First-principles data

compound & symmetry & case & functional & remark & average volume per atom [Å^3/atom] & experimental value \\
\hline
orthorhombic lithium thioindate & Pmmm, No. 47 & - & DFT (PBE) & - & 25.3 & LiInS2 (Pna21): volume 22.43 Å³/atom (diffraction) \\
hexagonal ScVAlC & P-6m2, No. 187 & -3% uniaxial strain along [11-20] & DFT (PBEsol) & - & 13.7 & - \\
tetragonal GeBiSbSe$_{4}$ & I-4m2, No. 119 & - & DFT (PBEsol) & - & 26.0 & - \\
tetragonal IrMn & P4/mmm, No. 123 & +1.2% biaxial strain in the (001) plane & SCAN & - & 13.1 & unstrained IrMn (P4/mmm): volume 13.53 Å³/atom (diffraction) \\
rhombohedral PtCoOSe & R3m, No. 160 & +1.5% uniaxial strain along [1-100] & DFT (PBE) & - & 14.3 & - \\
monoclinic PbHfH$_{6}$ & C2/m, No. 12 & - & DFT (LDA) & - & 8.2 & - \\
hexagonal GdHfMn$_{4}$ & P6$_{3}$/mmc, No. 194 & - & PBE+U & - & 15.7 & - \\
cubic In$_{2}$PAs & F-43m, No. 216 & - & GFN1-xTB (tight binding) & - & 27.2 & - \\
tetragonal Y$_{2}$Sc$_{5}$InN$_{8}$ & P4/mmm, No. 123 & - & PET-MAD-S 1.6 (machine-learned potential) & - & 12.4 & - \\
theophrastite (H$_{2}$NiO$_{2}$) & - & - & DFT (LDA) & - & 6.8 & volume 7.80 Å³/atom (293 K, diffraction) \\
rhombohedral magnesium silicon nitride & R-3m, No. 166 & - & PBE+D4 & - & 8.5 & - \\
rhombohedral LaInSTe & R3m, No. 160 & - & MACE-MPA-0 (machine-learned potential) & - & 33.6 & - \\
monoclinic Ni$_{2}$PAsS$_{2}$ & P2$_{1}$, No. 4 & -1% biaxial strain in the (001) plane & PET-OMat-S (machine-learned potential) & - & 14.6 & - \\
trigonal HfZr$_{2}$CN$_{2}$ & P3m1, No. 156 & -1.2% uniaxial strain along [0001] & DFT (PBEsol) & - & 11.9 & - \\
CaMn2O3 & Cmmm & - & CHGNet 0.3.0 (machine-learned potential) & - & 13.7 & - \\
tetragonal HgZnTe$_{2}$ & P-4m2, No. 115 & - & Stillinger-Weber (force field) & - & 30.9 & - \\
orthorhombic Ti$_{5}$TaO$_{10}$ & Amm2, No. 38 & - & MACE-MPA-0 (machine-learned potential) & - & 11.8 & - \\
ringwoodite (magnesium orthosilicate) & - & - & DFT (r2SCAN) & - & 9.3 & volume 9.36 Å³/atom (diffraction) \\
orthorhombic silver selenide & P2$_{1}$2$_{1}$2$_{1}$, No. 19 & +1.5% biaxial strain in the (001) plane & DFT (LDA) & doubtful: it relaxed to a cell whose proportions differ from the given one's by over 8% & 18.9 & unstrained Ag2Se (P212121): volume 19.86 Å³/atom (290 K, diffraction) \\
hexagonal MoSSe & P-6m2, No. 187 & - & PBE+D3(BJ) & - & 18.4 & - \\
tetragonal Sr$_{2}$TiNbO$_{6}$ & P4/mmm, No. 123 & +1.5% uniaxial strain along [100] & DFT (PBE) & - & 13.0 & - \\
ilmenite-type MnGeO3 & R-3 & -2% uniaxial strain along [0001] & rigid-ion Morse (force field) & - & 10.4 & unstrained MnGeO3 (Pbca): volume 12.20 Å³/atom (diffraction) \\
gamma-silicon nitride & - & -0.5% biaxial strain in the (001) plane & PET-OMat-S (machine-learned potential) & - & 8.4 & unstrained Si3N4 (P63/m): volume 10.40 Å³/atom (295 K, diffraction) \\
monoclinic zirconium titanate & P2$_{1}$/m, No. 11 & at 6 GPa & DFT (PBEsol) & - & 10.4 & - \\
Sr2ZrRuO6 & I4/m & - & DFT (PBE) & - & 13.3 & - \\
MgLaScO4 & I4mm & - & DFT (PBEsol) & - & 12.1 & - \\
cubic SiC$_{7}$ & P-43m, No. 215 & - & PET-OMAD-S+D3(BJ) (machine-learned potential) & - & 6.7 & - \\
trigonal BaAlSiH & P3m1, No. 156 & -2.4% biaxial strain in the (0001) plane & DFT (PBEsol) & - & 19.7 & - \\
monoclinic Ge$_{7}$Se$_{6}$Te & C2/m, No. 12 & at 3 GPa & DFT (r2SCAN) & - & 21.8 & - \\
orthorhombic W$_{3}$MoO$_{12}$ & Amm2, No. 38 & -2% uniaxial strain along [100] & DFT (PBEsol) & - & 13.9 & - \\
tetragonal Na$_{2}$TaNbO$_{6}$ & P4mm, No. 99 & - & DFT (PBEsol) & - & 12.3 & - \\
CsCu2I3 & Cmcm & - & DFT (PBE) & - & 38.7 & volume 34.94 Å³/atom (diffraction) \\